When intermetallic CoAgSn8 (No. 21) is calculated with GGA-PBE, the lowest ω_opt(Γ) (< 0 if imaginary) is 42.76 cm^-1.
We ran PET-OMat-S (machine-learned potential) on L12 ZnPt3 (No. 221) (remark: without LO-TO splitting) and found that its ω_max(Γ) is 183 cm^-1.
We ran HSE06@PBE on ordered Hf0.5Zr0.5O2 (No. 7) and found that its theoretical Eg^dir is 5.789 eV.
When lead zirconium hafnium oxide (Pb3Zr2HfO9) (No. 38) is calculated with PBE+U, the average volume per atom is 14.9 Å3/atom.
We ran LDA on rocksalt SmO and found that its theoretical band-gap energy is 0.00 eV.
When ordered SrHf0.5Ti0.5O3 (No. 124) is calculated with GGA-PBE, the formation energy per atom is -3.27 eV per atom.
When intermetallic Zr2Y (No. 166) is calculated with PET-MAD-S 1.6 (machine-learned potential), the formation energy per atom is 0.08 eV per atom.
When YCd3 (Fm-3m) (at 2 GPa) is calculated with LDA, the mean density of states in a window of roughly ±0.2 eV centred on EF is 0.302 states/eV per atom and the average vF is 8.646 10⁵ m/s.
We ran GGA-PBEsol on CuCaOS (No. 63) (remark: doubtful: it includes the strain energy of another functional's geometry) and found that its formation energy per atom is -1.42 eV per atom.
We ran GGA-PBE on lanthanum scandium aluminum oxide (La2ScAlO6) (No. 123) (on the lattice of La2CoAlO6) and found that its theoretical Eg^dir is 2.970 eV.
We ran GGA-PBEsol on KH2PO3S (No. 8) (+1% biaxial strain in the (010) plane, other dimensions held) and found that its theoretical Eg^dir is 4.623 eV.
We ran mBJ on yttrium silver selenide (YAgSe2) (No. 19) and found that its hole effective mass (harmonic mean over directions) is 0.632 m₀.
When intermetallic RuAl2 (No. 164) (on the lattice of CoAl2) is calculated with rVV10, the mean density of states in a window of roughly ±0.2 eV centred on EF is 0.625 states/eV per atom and the average vF is 4.839 10⁵ m/s.
When barium strontium niobium oxide (Ba2SrNb3O9) (No. 123) is calculated with SevenNet-l3i5 (machine-learned potential), the incompressibility is 168 GPa.
We ran PET-OMAD-S (machine-learned potential) on ordered BeS0.8Se0.2 (No. 119) and found that its incompressibility is 89 GPa.
We ran GGA-PBE on barium bismuth niobium oxide (Ba2BiNbO6) (No. 123) and found that its length of lattice vector a is 4.329 Å, its cell parameter along the c axis is 8.651 Å, its mass density is 6.890 g/cm³, its nearest-neighbor distance averaged over all atoms is 2.269 Å, its d_min(Nb–first shell) is 1.928 Å and its longest Nb bond length in the first coordination shell is 2.164 Å.
We ran GGA-PBE on TiCs4GeCl12 (No. 166) (at 8 GPa) and found that its length of lattice vector a is 6.707 Å, its cell parameter along the c axis is 32.83 Å, its mass density is 4.196 g/cm³, its nearest-neighbor distance averaged over all atoms is 2.545 Å, its d_min(Cl–first shell) is 2.303 Å and its longest Cl bond length in the first coordination shell is 2.328 Å.
We ran MACE-MPA-0 (machine-learned potential) on ruthenium iridium oxide (RuIrO4) (No. 65) (-1.6% biaxial strain in the (010) plane) and found that its average volume per atom is 10.8 Å3/atom.
When TiSi2O6 (No. 21) (at 6 GPa) is calculated with rev-vdW-DF2, the average volume per atom is 14.9 Å3/atom.
When TiSiO4 (Cmmm) (+1.5% biaxial strain in the (010) plane) is calculated with PET-MAD-S 1.6 (machine-learned potential) (remark: without LO-TO splitting), the ω_max(Γ) is 844 cm^-1.
We ran vdW-DF-C09 on rhombohedral CrCl3 (R-3) (-1.5% uniaxial strain along [11-20]) and found that its maximum atom-resolved spin moment is 2.818 μB. When CrCl3 (R-3) is measured, the ordered moment is 2.86 μB (for Cr, at 5.5 K, by neutron diffraction, on a single crystal).
We ran GFN1-xTB (tight binding) on zinc-blende AlP (F-43m) (-1% biaxial strain in the (001) plane) and found that its ΔE vs. the undeformed cell is 1.397 meV/atom and its avg. in-plane stress (+ = tension) is -1.060 GPa.
When beta-diantimony tetroxide (+3% uniaxial strain along [100]) is calculated with GGA-PBEsol, the theoretical band-gap energy is 2.19 eV. As measured, unstrained SbO2 (Pna21) has a band gap of 3.26 eV (powder, UV-vis absorption at room temperature).
We ran GGA-PBEsol on a nanosheet of GeSb2S4 (remark: doubtful) and found that its E_vac − E_CBM is 4.98 eV.